First-principles data

| compound | symmetry | case | theory | remark | result | measured |
|---|---|---|---|---|---|---|
| AgCNS | No. 58 | point defect Hg_{Ag}, 1 in 8 | GGA-PBEsol | doubtful: the moment doesn't fit the electron count, so bands are partly filled on this k-mesh | net spin moment of the cell 0.778 μB; largest spin moment on one atom 0.168 μB | - |
| HfZr5TiN7 | Cm | O substituting for N (site 6 of 7), 1 in 21 | GGA-PBEsol | - | density of states within about 0.4 eV of the Fermi level 0.343 states/eV per atom | - |
| V2Ni8AlGa | No. 2 | - | BEEF-vdW | - | density of states within about 0.4 eV of the Fermi level 0.905 states/eV per atom; energy of mixing from VNi4Al and VNi4Ga in the C2/m structure -1.357 meV/atom | - |
| Mg2Cd3STe4 (010) surface | No. 8 | 4.5 Å film | HISS+SOC | - | ionization energy 6.38 eV | - |
| Rb2MgMnF6 | No. 123 | point defect Mn_{i} (q = 0), 30-atom cell | r2SCAN+rVV10 | not the ground state | net spin moment of the cell 18 μB; largest spin moment on one atom 4.402 μB | - |
| BaSr3Zn2 (110) surface | No. 12 | 8.6 Å film | HSE06 | - | work function 2.56 eV | - |
| Ta3NbPd8 | No. 71 | - | r²SCAN | - | mean distance from Nb to its 10 nearest neighbours 2.765 Å | - |
| SrClBr | No. 129 | point defect Br_{Cl} (q = 0), 24-atom cell, from the pure elements | r²SCAN | - | formation energy 0.51 eV | - |
| Hf2ZrC2N (10-10) surface | No. 164 | 11.3 Å film | TASK | - | calculated band gap 0.00 eV | - |
| Li5AuO4 | No. 12 | - | r2SCAN+rVV10 | - | calculated widest gap near the Fermi level 2.444 eV; calculated gap between filled and empty levels 2.444 eV | - |
| Pb2AsI | R3m | S substituting for As, 1 in 7 | HSE06 | - | substitution energy -0.24 eV | - |
| FeBiO4 | I41md | - | GGA-PBEsol | - | transverse speed of sound in a polycrystal 2.272 km/s; elastic Debye temperature 329.6 K | - |
| In4GaTe3Se2 | R3m | (010) surface, 6.3 Å film | GGA-PBEsol | - | mean distance to the nearest neighbour 2.752 Å; distance between the film's outermost nuclei 5.339 Å; shortest distance between two atoms 2.367 Å | - |
| Nb5Te4 | No. 87 | vanadium at the Nb position (7-fold site), 1 in 15 | GGA-PBEsol | - | lattice constant a 10.24 Å; lattice constant c 3.625 Å; mean distance from the doped site to its 7 nearest neighbours 2.772 Å; change in volume per atom -0.712 % | - |
| TiRuPtAl | No. 99 | - | GGA-PBEsol | - | density of states within about 0.4 eV of the Fermi level 0.608 states/eV per atom | - |
| Rb2KAu3Bi2 | No. 166 | point defect V_{Au} (q = 0), 32-atom cell, from the pure elements | GAM | doubtful: it includes the strain energy of another functional's geometry | formation energy 0.62 eV | - |
| Ba4SbTe2Br | No. 139 | point defect Sb_{Te} (q = 0), 40-atom cell | r²SCAN | - | mean outward shift of the defect site's first shell of neighbours -0.057 Å; largest shift of a host atom 0.067 Å | - |
| YH2Cl (11-20) surface | No. 191 | 15.2 Å film | GGA-PBEsol | - | electron affinity 3.76 eV | - |
| VIrCo | No. 194 | - | vdW-DF3-opt1 | - | density of states within about 0.4 eV of the Fermi level 0.765 states/eV per atom | - |
| YNbSn (100) surface | No. 129 | 6.2 Å film | GGA-PBEsol | doubtful | density of states within about 0.2 eV of the Fermi level 1.196 states/eV per atom | - |
| Bi2Sb2Se3Te3 | No. 12 | point defect Bi_{Se} (q = 0) (6-fold site), 30-atom cell, from the pure elements | rVV10 | - | formation energy 1.58 eV | - |
| Ti4CrC2N3 | R3m | F substituting for N (site 1 of 3), 1 in 12 | HSE06 | doubtful | net spin moment of the cell 9.137 μB | - |
| SrSc2Te4 | No. 11 | point defect Ag_{Sr}, 1 in 4 | r²SCAN | - | lattice constant a 4.221 Å; lattice constant b 14.76 Å; lattice constant c 7.290 Å; mean distance from the doped site to its 6 nearest neighbours 3.125 Å; change in volume per atom -0.521 % | - |
| Ti6In2N | P-3m1 | (10-10) surface, 15.3 Å film | HSE06 | - | density of states within about 0.2 eV of the Fermi level 0.774 states/eV per atom | - |
| YZn2Ge2 (001) surface | No. 63 | 4.0 Å film | GGA-PBEsol | - | surface energy 1.00 J/m² | - |
| In3Ga4AlN8 | No. 160 | point defect Hg_{In} (site 2 of 3), 1 in 9 | r²SCAN | - | lattice constant a 3.285 Å; lattice constant c 65.68 Å; mean distance from the doped site to its 4 nearest neighbours 2.232 Å; change in volume per atom 0.035 % | - |
| YSc2PtGa3Ge2 | Amm2 | (010) surface, 11.9 Å film | HSE06 | doubtful: it includes the strain energy of another functional's geometry | surface energy 0.86 J/m² | - |
| Mg8In3 (100) surface | No. 12 | 4.8 Å film | GGA-PBEsol | doubtful | density of states within about 0.2 eV of the Fermi level 0.508 states/eV per atom | - |
| Na2ZrF6 | No. 162 | - | r²SCAN | - | calculated widest gap near the Fermi level 7.777 eV; calculated gap between filled and empty levels 7.777 eV | - |
| CuAl2-type FeGe2 | - | - | GGA-PBEsol | - | density of states within about 0.4 eV of the Fermi level 0.562 states/eV per atom; spin polarisation near the Fermi level -31.57 %; largest spin moment on one atom 1.162 μB | ordered moment = 1.2 μB (for Fe) |
| Ga2V2O7 | No. 12 | - | PET-OMat-S (machine-learned potential) | - | bulk modulus 139 GPa | - |
| Cu2ZnSiS2Te2 | Fmm2 | Se substituting for S, 1 in 8 | r²SCAN | - | substitution energy 0.25 eV | - |